Simulation summary

Task: estimate the LDA result for orthorhombic HfTiV₂O₈ (space group Imm2) (+1.6% (001) biaxial strain, out-of-plane dimension fixed).
Answer: near-Fermi-level density of states (DOS, window half-width ≈ 0.4 eV) 0.374 states/eV per atom, spin polarization around the Fermi energy 70.16 %, max. atomic spin moment ms 0.765 μB, strain energy per atom 7.837 meV atom⁻¹ and mean in-plane stress (negative in compression) 7.823 GPa

Task: estimate the PET-OMAD-S (machine-learned potential) result for cubic Al₄SbP₃ (space group P4̄3m).
Answer: Hill shear modulus 36.72 GPa, E_VRH 94.22 GPa, stiffness matrix element C11 105.7 GPa, stiffness matrix element C12 55.70 GPa, stiffness matrix element C44 47.53 GPa and ν (Hill average) 0.283

Q: What does GGA-PBE give for tetragonal BaMnGe (space group P4/nmm) (biaxial ε∥ = -2.4%, (001) plane)?
A: The average volume per atom is 29.2 Å^3/atom.
As measured, unstrained BaMnGe (P4/nmm) has a volume of 26.73 Å³/atom (diffraction).

Task: estimate the GGA-PBEsol result for SbVSe2Te2 (space group P2/m) (+2% biaxial strain in the (100) plane).
Answer: cell parameter a 5.872 Å, b 3.717 Å, c-axis lattice parameter 7.152 Å, mass per unit volume 6.233 g cm⁻³, mean nearest-neighbour (NN) spacing 2.604 Å and minimum first-shell distance around Se 2.463 Å

Task: estimate the PBE+SOC result for orthorhombic Ag₂CuSn (space group Pmm2).
Answer: near-Fermi-level density of states (DOS, window half-width ≈ 0.2 eV) 0.271 states/eV per atom

Task: estimate the GGA-PBE result for an ultrathin sheet of Bi₂SeTe₂ (remark: doubtful).
Answer: valence band maximum below the vacuum level 5.92 eV

Task: estimate the PBE+U result for trigonal KBa₂V₃O₉ (space group P3̄m1).
Answer: ΔEf -2.65 eV/atom

Q: What does GGA-PBE give for cubic CsPbCl₃ (space group Pm3̄m) (+1.6% (111) biaxial strain, out-of-plane dimension fixed)?
A: The strain energy per atom is 3.559 meV atom⁻¹ and the mean in-plane stress (negative in compression) is 0.914 GPa.

Task: estimate the PET-OMat-S (machine-learned potential) result for an ultrathin sheet of WMoS₄ (uniaxially strained in-plane by +3%, normal to a shortest lattice vector).
Answer: min. optical phonon freq. at Γ (imag. as negative) 139.2 1/cm

Q: What does LDA give for an ultrathin sheet of In₂TeSe (ΔL/L0 = +2% along the in-plane direction orthogonal to a shortest lattice vector, other dimensions clamped)?
A: The strain energy per atom is 2.215 meV atom⁻¹ and the uniaxial stress (tension positive) is 1.018 N/m.

Task: estimate the GGA-PBE result for monoclinic MoNbAl₄ (space group P2) (external pressure of 2.5 GPa).
Answer: near-Fermi-level density of states (DOS, window half-width ≈ 0.4 eV) 0.758 states/eV per atom

Q: What does GGA-PBE give for SiGe (space group I-4m2)?
A: The ΔEf is 0.35 eV/atom.

Task: estimate the GGA-PBEsol result for orthorhombic Sn₂NF₄Br (space group Pmmm).
Answer: mass per unit volume 3.997 g cm⁻³, mean nearest-neighbour (NN) spacing 2.146 Å, cell parameter a 4.022 Å, b 4.971 Å, c-axis lattice parameter 8.465 Å and mean distance d_avg of the 2 nearest atoms from the Br site 2.486 Å

Task: estimate the optB88-vdW result for monoclinic CaHfTa₂O₈ (space group P2) (-0.8% strain applied along the [001] axis) (remark: doubtful).
Answer: electron band mass 1.52 m0

Q: What does revPBE give for tetragonal Pb₂HfSnO₆ (space group P4/mmm) (remark: doubtful: it includes the strain energy of another functional's geometry)?
A: The ΔEf is -1.74 eV/atom.

Q: What does r²SCAN give for orthorhombic WMoO₆ (space group Amm2) (+3% strain applied along the [010] axis) (remark: doubtful)?
A: The electron band mass is 0.53 m0.

Q: What does PBE+D3(BJ) give for orthorhombic Sn₅CdO₆ (space group Pmm2) (cell parameters taken from Sn₅ZnO₆)?
A: The mean nearest-neighbour (NN) spacing is 2.205 Å and the mean distance d_avg of the 4 nearest atoms from the Cd site is 2.299 Å.

Task: estimate the GGA-PBE result for rhombohedral Fe₃Al₃Te₄O₄ (space group R3m).
Answer: average volume per atom 18.0 Å^3/atom

Q: What does HSE06@PBE give for monoclinic GeSi₂N₄ (space group P2₁/m) (biaxial ε∥ = -1%, (010) plane)?
A: The calculated band gap is 5.33 eV.

Q: What does MACE-MPA-0 (machine-learned potential) give for tetragonal Al₂NbRu₃ (space group P4/mmm)?
A: The bulk modulus B0 is 216 GPa.

Task: estimate the GGA-PBE result for tetragonal Li₆O₂ClI (space group P4/mmm).
Answer: stiffness matrix element C33 75.11 GPa and stiffness matrix element C44 40.78 GPa

Q: What does PBE+U give for rhombohedral Ni₇SnO₁₂ (space group R3̄)?
A: The cell parameter a is 10.32 Å and the c-axis lattice parameter is 6.248 Å.

Q: What does PET-OMat-S (machine-learned potential) give for trigonal Pb₂Mg₂S₃Se (space group P3m1)?
A: The ΔEf is -0.85 eV/atom.

Task: estimate the GW (G0W0@PBE) result for fluorite TiO₂.
Answer: calculated min. direct gap 2.881 eV
Measurements on TiO2 (anatase, I41/amd) find a smallest direct gap of 3.5 eV.